Simulation summary

## BaCaTi2O6 [Pmm2]
r2SCAN results
calculated energy band gap: 2.60 eV

## WTe2 (tungsten ditelluride) [P-6m2, #187], isolated sheet, 1 layer thick
rVV10 results
calculated energy band gap: 1.02 eV
experimental value: WTe2 (6-layer polytype, Pmn21): band gap 0.03 eV (film, doped, 2 layers, 10 K, ARPES)